DFT results

Crystal & Symmetry & Method & Remark & Result & experimental value \\
\hline
La2HfO5 & Pnma & HSE06 & - & calculated minimum direct band gap 5.61 eV; calculated SOC-corrected band gap 5.56 eV; calculated lowest direct energy gap with spin–orbit effects 5.61 eV & - \\
monoclinic NpK$_2$Cl$_6$ & C2/m & HSE06 & - & calculated minimum direct band gap 3.62 eV & - \\
SeOF2 & P21 & HSE06 & - & calculated minimum direct band gap 5.96 eV; calculated SOC-corrected band gap 5.85 eV & - \\
rhombohedral CdK$_2$Cs$_2$As$_2$ & R$\bar{3}$m & HSE06 & - & calculated minimum direct band gap 1.40 eV; calculated SOC-corrected band gap 1.20 eV & - \\
SrCo2N2 & Ibam & HSE06 & - & calculated minimum direct band gap 1.54 eV & - \\
triclinic CsLi$_7$P$_4$O$_{14}$ & P$\bar{1}$ & HSE06 & - & calculated minimum direct band gap 7.27 eV; calculated SOC-corrected band gap 7.27 eV & - \\
trigonal Hf$_2$SeS$_3$ & P$\bar{3}$m1 & HSE06 & - & calculated minimum direct band gap 1.67 eV; calculated SOC-corrected band gap 1.44 eV; calculated lowest direct energy gap with spin–orbit effects 1.54 eV & - \\
orthorhombic AlGaZnO$_4$ & Imma & GW (G0W0 from r²SCAN) & - & calculated minimum direct band gap 6.09 eV; renormalisation factor Z at the valence-band maximum 0.80; quasiparticle residue at the bottom of the conduction band 0.85; calculated SOC-corrected band gap 5.96 eV; calculated lowest direct energy gap with spin–orbit effects 6.09 eV & - \\
ErCu₃O₂(SeO₃)₂Cl francisite & - & r2SCAN & 4f levels left out & calculated minimum direct band gap 1.25 eV & - \\
monoclinic BiYBr$_6$ & C2 & HSE06 & - & calculated minimum direct band gap 4.43 eV; calculated SOC-corrected band gap 3.20 eV; calculated lowest direct energy gap with spin–orbit effects 3.28 eV & - \\
cubic W$_4$InSe$_8$ & F$\bar{4}$3m & HSE06 & - & calculated minimum direct band gap 0.99 eV & - \\
tetragonal Zn$_4$CdSe$_5$ & I$\bar{4}$m2 & HSE06 & - & calculated minimum direct band gap 2.11 eV; calculated SOC-corrected band gap 1.98 eV; calculated lowest direct energy gap with spin–orbit effects 1.98 eV & Cd0.2Zn0.8Se (alloy, zincblende, F-43m): band gap = 2.37 eV (film, 300 K, spectroscopic ellipsometry) \\